Calculated properties

According to GGA-PBEsol, monoclinic VInCd₂O₆ in C2/m has a cell parameter a of 9.367 Å, a lattice constant b of 5.565 Å, a c of 5.405 Å, a D_calc of 6.946 g/cm³, an average nearest-neighbor distance of 1.965 Å and an angle between the a and c axes of the conventional cell of 124.3 °.
According to r²SCAN, tetragonal Ga₂PAs in P-4m2 has a ΔE_f of -0.5 eV per atom.
At the GGA-PBE level, orthorhombic NiPtS₂ in Pmmm shows a cell volume per atom of 18 Å³/atom.
According to r2SCAN+rVV10, Cu3Au-type InPt₃ has an electronic density of states near the Fermi level (within about 0.2 eV) of 0.744 states/eV per atom and a mean Fermi velocity ⟨v_F⟩ of 4.022 10⁵ m/s.
At the PET-MAD-S 1.6 (machine-learned potential) level, rhombohedral ZnHgSeTe in R3m shows a single-crystal elastic constant C44 of 16.50 GPa, a Hill-averaged Poisson ratio of 0.322, a longitudinal wave velocity of the polycrystalline aggregate of 3.263 km s⁻¹, a polycrystalline transverse sound velocity of 1.674 km s⁻¹ and a θ_D^el of 181.7 K.
At the GGA-PBE level, trigonal ZnSnN₂ (zinc tin nitride) in P3m1 shows a D_calc of 6.268 g/cm³, an average nearest-neighbor distance of 2.064 Å, a cell parameter a of 3.422 Å, a c of 5.541 Å and an avg. 1NN shell distance (Sn site) of 2.039 Å.
At the GGA-PBEsol level, Ta4VCr2N7 in C2/m (remark: doubtful) shows a cell volume per atom of 10 Å³/atom.
At the PET-OMAD-S (machine-learned potential) level, SrSi2 in P-3m1 shows a frequency of the lowest Γ-point optical mode (negative values denote imaginary frequencies) of 158.1 1/cm.
At the EAM (force field) level, cubic PtW₃ in Pm-3m shows a B_0 of 173 GPa.
At the AM05 level, cubic In₂Pt in Fm-3m shows a B_0 of 107 GPa.
According to r²SCAN, Hf3Nb3C2N4 in Cm has a calculated energy band gap of 0.0 eV.
According to GGA-PBEsol, orthorhombic PVO₄ in Cmmm (-1.2% (001) biaxial strain) has an electronic density of states near the Fermi level (within about 0.4 eV) of 0.345 states/eV per atom, a max. atomic spin moment m_s of 1.084 μ_B, an energy difference ΔE with respect to the unstrained lattice of 4.074 meV atom⁻¹ and an average in-plane stress (tensile positive) of -6.629 GPa. Measurements on PVO4 (Cmcm) find an ordered moment of 0.8 μB (for V, at 2 K, by neutron diffraction, on a powder).
At the GGA-PBEsol level, Ru2Co in P-62m (on the lattice of Ru2Pt) shows a calculated energy band gap of 0.0 eV.
At the GFN1-xTB (tight binding) level, cubic indium monoarsenide in F-43m (-2.4% (001) biaxial strain) shows a frequency of the lowest Γ-point optical mode (negative values denote imaginary frequencies) of 232.0 1/cm.
At the GGA-PBEsol level, an ultrathin sheet of Zr₂Hf₃S₁₀ (+1.5% uniaxial strain along the shortest lattice vector) shows an E_vac − E_CBM of 5.2 eV.
At the HSEsol level, an ultrathin sheet of MoSSe shows a calculated smallest direct gap of 2.265 eV.
According to RPBE, Cd4GeSiO8 in I-4 (remark: doubtful: it includes the strain energy of another functional's geometry) has a ΔE_f of -1.5 eV per atom.
According to mBJ, cubic VInSr₂O₆ in Fm-3m (remark: doubtful) has a reciprocal of the direction-averaged inverse hole effective mass of 1.431 m₀.
According to GGA-PBEsol, CoPtNi in P3m1 has a magnetization M of 0.9 μB/atom.
At the GGA-PBEsol level, monoclinic ZnGeN₂ (zinc germanium dinitride) in P2₁/c (+1.5% biaxial strain parallel to (001), zero out-of-plane strain) shows an energy difference ΔE with respect to the unstrained lattice of 5.274 meV atom⁻¹ and an average in-plane stress (tensile positive) of 5.134 GPa.
At the GGA-PBEsol level, orthorhombic AgMo in Cmmm shows an electronic density of states near the Fermi level (within about 0.2 eV) of 0.653 states/eV per atom and a mean Fermi velocity ⟨v_F⟩ of 5.914 10⁵ m/s.
At the PBE0@PBE level, tetragonal Sn₂Ba₃ in P4₃2₁2 shows a calculated smallest direct gap of 1.618 eV.
At the HSE level, trigonal SnHfS₄ in P-3m1 shows a calculated energy band gap of 1.7 eV.
At the PW91 level, Cd2ZnTe3 in Imm2 shows a reciprocal of the direction-averaged inverse hole effective mass of 0.174 m₀.
According to GGA-PBEsol, vacancy-ordered double perovskite cesium hexachlorotellurate(IV) has a m_e* of 0.62 m₀.
At the DFT-LDA level, Ge3SiO8 in Immm (-3.6% uniaxial strain along [100]) shows a calculated energy band gap of 2.9 eV.
At the r²SCAN level, trigonal Cu₃AgZr₂ in P3m1 (using the Ti₂AgCu₃ cell parameters) shows an average nearest-neighbor distance of 2.607 Å and a mean distance d_avg of the 12 nearest atoms from the Zr site of 2.783 Å.
According to PET-OMAD-S (machine-learned potential), orthorhombic AlGa₂As₂Sb in Imm2 (uniaxial [100] strain of -2.25%) has an energy difference ΔE with respect to the unstrained lattice of 3.530 meV atom⁻¹ and an axial stress under uniaxial loading (tensile positive) of -2.059 GPa.
At the DFT-LDA level, orthorhombic AlGaIn₂As₂P₂ in Pmm2 ([100]–[010] shear strain: +1.5%) shows a reciprocal of the direction-averaged inverse hole effective mass of 0.139 m₀, an energy difference ΔE with respect to the unstrained lattice of 0.420 meV atom⁻¹ and a shearing stress (τ) of 0.380 GPa.
At the PET-OMat-S (machine-learned potential) level, cubic SrCuH₃ in Pm-3m shows a ΔE_f of -0.3 eV per atom.
At the r²SCAN level, thortveitite-type cadmium pyrovanadate (-2.4% (001) biaxial strain) shows a cell parameter a of 6.890 Å, a lattice constant b of 8.846 Å, a c of 5.131 Å, a D_calc of 4.760 g/cm³, an average nearest-neighbor distance of 1.806 Å and a minimum first-shell distance around O of 1.704 Å. As measured, Cd2V2O7 (C2/m) has a = 7.088, b = 9.091, c = 4.963 Å (on the paper's own axes).
At the GGA-PBE level, BaPbTiSnO6 in P42/mmc (-2.4% uniaxial strain along [001]) shows a mean ε_trans of 0.689 %.